Computed values

With HSE06 hybrid DFT, we obtain for Sr2RuC18H18Br4Cl2 (P-1) a calculated Eg (with SOC) of 2.42 eV.

Calculations on lanthanum aluminum telluride (La₃AlTe₆) (Cmc2₁) (temperature: 900, carriers: holes, doping: 19) with r2SCAN's bands with HSE06's correction to the gap (with spin-orbit coupling) yield a calculated Eg (with SOC) of 1.66 eV.

With HSEsol, we obtain for Cd₃MgSi₄P₈ (C2) a calculated Eg (with SOC) of 1.88 eV, a ρ_calc of 3.62 g/cc and a decomposition energy ΔEd (compound minus competing phases) of -1 meV per atom.

Calculations on Nb₃Ti₃Fe₂Ba₇NaO₂₄ (R3m) with r2SCAN+U yield a calculated Eg (with SOC) of 2.40 eV.

With HSE06 hybrid DFT, we obtain for Mn₅HgTl₂Rb₂Te₈ (Pba2) a calculated Eg (with SOC) of 1.60 eV.

Calculations on PbGe₅O₁₂ (P-31m) with HSE06 hybrid DFT yield a calculated Eg (with SOC) of 2.14 eV.

Calculations on gadolinium gold oxide (GdAu₃O₆) (I4₁/a) with HSE06 hybrid DFT yield a calculated Eg (with SOC) of 2.85 eV.

Calculations on thallium copper hafnium sulfide (TlCuHfS₃) (Cmcm) (temperature: 900, carriers: electrons, doping: 19) with r2SCAN's bands with HSE06's correction to the gap (with spin-orbit coupling) yield a calculated Eg (with SOC) of 1.73 eV.

When BeGeN2 (Pmc21) is measured, the band gap is 4.9 eV (powder, diffuse reflectance). Calculations on BeGeN₂ (P4₁2₁2) with derived from HSE06 and from r2SCAN's bands fitted to HSE06's (with spin-orbit coupling) yield a calculated Eg (with SOC) of 4.93 eV.

With r2SCANh, we obtain for sodium tungsten oxide (Na₂W₂O₇) (C2) a calculated Eg (with SOC) of 3.92 eV and a decomposition energy ΔEd (compound minus competing phases) of 30 meV per atom.

Calculations on Mg₂As₂Te₂Se₃ (P-3m1) (temperature: 600, carriers: electrons, doping: 19) with r2SCAN's bands with HSE06's correction to the gap (with spin-orbit coupling) yield a calculated Eg (with SOC) of 1.19 eV.

Calculations on BaPbHf₂B₄O₁₂ (R-3) with HSE06 hybrid DFT yield a calculated Eg (with SOC) of 5.08 eV.

With r2SCANh, we obtain for mercury titanium oxide (HgTi₂O₅) (P-1) a calculated Eg (with SOC) of 3.93 eV and a decomposition energy ΔEd (compound minus competing phases) of 16 meV per atom.

With HSE06 hybrid DFT, we obtain for GeSi7O16 (P3121) a calculated Eg (with SOC) of 7.24 eV, a ρ_calc of 2.76 g/cc and a decomposition energy ΔEd (compound minus competing phases) of 15 meV per atom.

With r2SCANh, we obtain for Zn₄HgSi₅As₁₀ (C2) a calculated Eg (with SOC) of 1.83 eV, a ρ_calc of 5.14 g/cc and a decomposition energy ΔEd (compound minus competing phases) of 10 meV per atom.

In the lab, CdGa2O4 (Fd-3m) shows a band gap of 3.5 eV (powder, diffuse reflectance). With derived from HSE06 and from r2SCAN's bands fitted to HSE06's (with spin-orbit coupling), we obtain for spinel CdGa2O4 (Fd-3m) (temperature: 300, bands: hse06, carriers: electrons, doping: 19) a calculated Eg (with SOC) of 3.40 eV.

With HSE06 hybrid DFT, we obtain for Ba4HfTi3O12 (I4mm) a calculated Eg (with SOC) of 3.63 eV, a ρ_calc of 6.69 g/cc and a decomposition energy ΔEd (compound minus competing phases) of 8 meV per atom.

With HSE06+D3, we obtain for InGe2Se (P3m1) a calculated Eg (with SOC) of 0.84 eV and a decomposition energy ΔEd (compound minus competing phases) of 11 meV per atom.

Calculations on yttrium gold scandium sulfide (YAu₈Sc₇S₁₆) (R-3m) with r2SCANh yield a calculated Eg (with SOC) of 2.00 eV, a ρ_calc of 5.57 g/cc and a decomposition energy ΔEd (compound minus competing phases) of 33 meV per atom.

With r2SCAN+U, we obtain for Nb₃FeBa₂K₂O₁₂ (R3m) a calculated Eg (with SOC) of 2.40 eV.

With r2SCANh, we obtain for CdGa20P20S (P3) a calculated Eg (with SOC) of 2.25 eV, a ρ_calc of 4.19 g/cc and a decomposition energy ΔEd (compound minus competing phases) of 21 meV per atom.

Calculations on BiSrKTeO₆ (P-1) (temperature: 300, bands: hse06, carriers: holes, doping: 19) with derived from HSE06 and from r2SCAN's bands fitted to HSE06's (with spin-orbit coupling) yield a calculated Eg (with SOC) of 2.14 eV.

With derived from HSE06 and from r2SCAN's bands fitted to HSE06's (with spin-orbit coupling), we obtain for ZnH2 (P42/mnm) (temperature: 300, bands: hse06, carriers: electrons, doping: 19) a calculated Eg (with SOC) of 2.18 eV.

With r2SCANh, we obtain for Ga₁₈CdP₁₈S (P1) a calculated Eg (with SOC) of 2.30 eV, a ρ_calc of 4.19 g/cc and a decomposition energy ΔEd (compound minus competing phases) of 22 meV per atom.

In experiments on GeO2 (P42/mnm), the band gap is 4.68 eV (rutile). Calculations on rutile GeO₂ with derived from HSE06 and from r2SCAN's bands fitted to HSE06's (with spin-orbit coupling) yield a calculated Eg (with SOC) of 3.74 eV.